* FeCrTeO6 [P42nm]: HSE06 calculated smallest direct gap 2.85 eV, calculated SOC-corrected band gap 2.85 eV
* Fe3Zn2 [R-3m]: r2SCAN mean atomic volume 13.8 Å³ per atom
* rhombohedral SrBiMnFeO6 [No. 146]: r2SCAN modulus of elasticity in shear 77 GPa, tensile modulus 199 GPa
* tetragonal TiAg3 [No. 129], pH: 7: a Pourbaix diagram (r²SCAN, with tabulated energies of ions and oxides) Gibbs free energy relative to the stable Pourbaix phases at 1.23 V and pH 7 2.56 eV/atom, atomic fraction lost to dissolution or gas evolution at pH 7 and 1.23 V (excluding O and H) 75 %, Pilling–Bedworth ratio for the O-containing solids formed at pH 7 and 1.23 V 0.5
* CoPtF6 [R-3]: the RPA on the spins' coupling (on r²SCAN+U's orbitals) (remark: too small to rank the orders) FM stabilisation energy in the random-phase approximation (RPA) 0.0 meV per magnetic atom
* tetragonal Sr4SbAsO [No. 107]: r²SCAN+rVV10 bulk elastic modulus 47 GPa
* δ-yttrium sulfide [No. 11]: r²SCAN+rVV10 net magnetic moment μ 0.00 μ_B/atom
* hexagonal Zr5Ru19P12 [No. 189]: r2SCAN mean atomic volume 14.2 Å³ per atom
* orthorhombic MgBe2H6 [No. 72]: r²SCAN+rVV10 mean atomic volume 9.4 Å³ per atom
* orthorhombic Y2FeCo2 (010) [No. 64]: r2SCAN work function 2.90 eV
* K2Li3GaO4 [Ibam]: r2SCAN mean atomic volume 12.6 Å³ per atom
* MnP-type PdSn: r2SCAN mean atomic volume 19.5 Å³ per atom; vs measured: volume 18.74 Å³/atom (diffraction)